First-principles data

GGA-PBEsol run on BaSrTi2O6 [Cm], P substituting for O (site 3 of 4), 8.33% P finished: largest spin moment on one atom = 0.315 μB
RPBE run on GaAlS3 (100) [C2/m, No. 12], 15.1 Å slab finished: ionization potential = 6.08 eV
GGA-PBE run on CdZnNbVO7 [P1, No. 1] finished: energy of formation = -2.08 eV per atom
GGA-PBE run on Pb, film, in (0001) orientation,, ~12 Å thick, outermost Pb replaced by Na finished: mean distance to the nearest neighbour = 3.467 Å, height between the outermost atoms = 8.442 Å, distance from a replaced site to the nearest atom of the rest of the film = 3.497 Å
PBEsol+D3 run on LaAsTe (010) [Pnma, No. 62], 4.1 Å slab finished: calculated band gap = 0.43 eV
GGA-PBE run on BiInSe3, sheet, under -0.8% of biaxial strain in its plane (remark: doubtful) finished: electron affinity = 4.96 eV
PBEsol+D3(BJ) run on K4ZnP2 [R-3m, No. 166] finished: volume = 30.8 Å³ per atom [observed: volume 34.53 Å³/atom (diffraction)]
revTPSS run on CaF2 (001) [Pnma, No. 62], 13.9 Å slab finished: ionization potential = 7.68 eV [observed: CaF2 (Fm-3m): ionisation energy 11.96 eV (printed as work function, Fermi energy plus half the gap)]
GGA-PBEsol run on Sc2MnS3 [Immm, No. 71] (remark: not the ground state) finished: volume = 16.8 Å³ per atom
HSE06@PBE run on zircon-type HfSiO4 (110), 4.7 Å slab finished: calculated smallest direct gap = 5.677 eV
PBE0@PBE run on BiSb3Se2Te4 [Cm], sheet, 1 layer finished: calculated band gap = 1.60 eV
WC run on SiSn [P63/mmc] finished: density of states within about 0.2 eV of the Fermi level = 0.501 states/eV per atom
revPBE run on ordered Hf0.5Zr0.5SnO4 [I-4, No. 82] finished: mean electron mass = 0.43 electron masses
GGA-PBE run on ordered Zr0.25Ti0.75O2 [Cmmm, No. 65], neutral Zr on the Ti site (Zr_Ti) (site 2 of 2), 24-site supercell, all Δμ = 0 relative to the elemental phases (remark: doubtful: it includes the strain energy of another functional's geometry) finished: defect formation energy = -0.55 eV
GGA-PBEsol run on FeCo3, film, in (001) orientation,, ~8 Å thick ({111} of the parent cubic lattice), outermost Fe replaced by Al finished: work function = 4.73 eV
PBEsol+D3(BJ) run on ordered Sr0.5Ca0.5Te (110) [P4/mmm, No. 123], 19.4 Å slab finished: electron affinity = 2.62 eV
SevenNet-l3i5+D3(BJ) (machine-learned potential) run on Sn3S5Se [P3m1, No. 156] finished: bulk modulus = 35 GPa
GGA-PBE run on 3C-SiC [F-43m], (110) surface, 13.9 Å film, hydrogen-capped finished: distance between the film's outermost nuclei other than H = 12.36 Å, shortest distance between two atoms other than H = 1.875 Å
GGA-PBE run on IrCuAl3 [P3m1, No. 156] (remark: without LO-TO splitting) finished: top optical phonon = 367 cm⁻¹
GGA-PBE run on Sn2PbSi5 [Cm, No. 8], substitutional In on the Pb site (In_Pb), substitution level 1/4 finished: lattice constant a = 8.194 Å, lattice constant b = 8.428 Å, lattice constant c = 6.051 Å, mean distance from the doped site to its 4 nearest neighbours = 2.639 Å, change in volume per atom = -0.684 %
GGA-PBEsol run on ordered InP0.5As0.5 [P-4m2, No. 115], neutral In vacancy (V_In), 32-atom supercell finished: mean outward shift of the defect site's first shell of neighbours = -0.357 Å, largest shift of a host atom = 0.472 Å
GGA-PBEsol run on YNiSb [F-43m, No. 216], neutral Ni on the Sb site (Ni_Sb), 24-site supercell, all Δμ = 0 relative to the elemental phases (remark: doubtful) finished: defect formation energy = 3.89 eV
HSE06@PBE run on ordered Ga0.5Al0.5Sb [R3m, No. 160] finished: calculated smallest direct gap = 1.024 eV
r²SCAN+rVV10 run on GeO [P4/nmm, No. 129], 2D slab, 1 monolayer finished: cleavage energy = 0.62 J/m²
LDA run on Ti2VFe3 [P-3m1] (remark: doubtful: it includes the strain energy of another functional's geometry) finished: energy of formation = -0.40 eV per atom
GGA-PBE run on NbSeTe [P-6m2, No. 187], neutral Se on the Te site (Se_Te), 24-site supercell, all Δμ = 0 relative to the elemental phases (remark: doubtful: it includes the strain energy of another functional's geometry) finished: defect formation energy = -0.87 eV
RPBE run on hexagonal ReB2 [P63/mmc] (remark: doubtful: it includes the strain energy of another functional's geometry) finished: energy of formation = -0.41 eV per atom
revPBE+D3(BJ) run on alpha-Sn (111), 3.8 Å thick hydrogen-passivated film finished: ionization potential = 4.86 eV
MACE-MPA-0 (machine-learned potential) run on cubic Mn3Ga [Fm-3m, No. 225], substitutional Ti on the Mn site (Ti_Mn) (next to 8 Mn), substitution level 1/24 (remark: not the ground state) finished: substitution energy = -1.07 eV
HSE06@PBE run on 1T-HfSe2, 2D slab, 4-layer slab finished: ionization potential = 5.86 eV
AM05 run on ZrPI [P3m1, No. 156] finished: hole mass (harmonic mean over directions) = 0.956 m_e
GGA-PBE run on B2 NiMn (110), 10.1 Å slab (remark: doubtful: it includes the strain energy of another functional's geometry) finished: surface energy = 1.71 J/m²